Simulation summary

crystal  symmetry  system  theory  remark  result  observed
orthorhombic HfW2TiO8  #44  -  PBEsol  -  E_form -2.55 eV/atom  -
cubic Zr6PdSb  #200  -  PBEsol  -  mean atomic volume 20.5 Å³/atom  -
trigonal RbCu3OSe  #156  -  HSE06  -  theoretical minimum direct band gap 2.556 eV  -
cubic SrCaAuSb  #216  uniaxially strained by -0.75% along [100]  PET-OMAD-S (machine-learned potential)  -  strain energy E_s 0.230 meV per atom; σ_uniaxial (tensile > 0) -0.377 GPa  -
Rh2O3(II)-type In2O3  -  -  CHGNet 0.3.0 (machine-learned potential)  -  mean atomic volume 12.8 Å³/atom  In2O3 (R-3c): volume = 12.61 Å³/atom (diffraction)
tetragonal YScAs2O8  #119  -  PBEsol  -  mean electronic dielectric constant ε_∞ 3.919; n_∞ (orientational average) 1.980; optical birefringence (extraordinary minus ordinary) 0.160  -
rhombohedral ordered In0.6Al0.4As  #160  -  MACE-MPA-0 (machine-learned potential)  without LO-TO splitting  highest Γ-point phonon frequency 332 1/cm  -
tetragonal AgRuAu2  #119  -  HSE12s  -  net magnetic moment μ 0.68 μB per atom  -
Sr2AgAuCu2Si4  C222  -  PBEsol  -  mean atomic volume 18.2 Å³/atom  -
FrCs3Cl4  Cmmm  -  PBEsol  -  VRH shear modulus G 6.51 GPa; VRH-averaged elastic modulus E 17.00 GPa; ν_H 0.307; longitudinal wave velocity of the polycrystalline aggregate 2.477 km/s; transverse wave speed c_T in a polycrystalline solid 1.308 km/s  -
tetragonal CrSi2  #123  -  r²SCAN  not the ground state  density ρ 4.420 g/cm3; mean nearest-neighbour (NN) spacing 2.389 Å; unit-cell edge length a 2.735 Å; lattice parameter c 5.433 Å; mean Cr-site bond distance (CN = 8) 2.474 Å  CrSi2 (C40, P6222): density = 4910 kg/m³
CuHg2InSe4  I-4  +1% biaxial strain in the (001) plane, other dimensions held  SevenNet-0 (machine-learned potential)  -  strain energy E_s 1.676 meV per atom; mean in-plane stress (negative in compression) 0.932 GPa  -
Heusler TiNi2In  -  -  PBEsol  without LO-TO splitting  highest Γ-point phonon frequency 224 1/cm  -
trigonal TlPbGaBr6  #143  -  r2SCANh  -  theoretical minimum direct band gap 3.341 eV  -
tetragonal CdInGaTe4  #82  -  PBEsol  -  hole conductivity effective mass (directional harmonic mean) 0.180 mₑ; VRH shear modulus G 16.43 GPa; VRH-averaged elastic modulus E 41.46 GPa; elastic stiffness c11 42.87 GPa; elastic stiffness c12 23.09 GPa  -
Ag2CdSnSe4  Pm  -  PBEsol  -  maximum zone-centre vibrational frequency of the computational cell 225.7 1/cm  -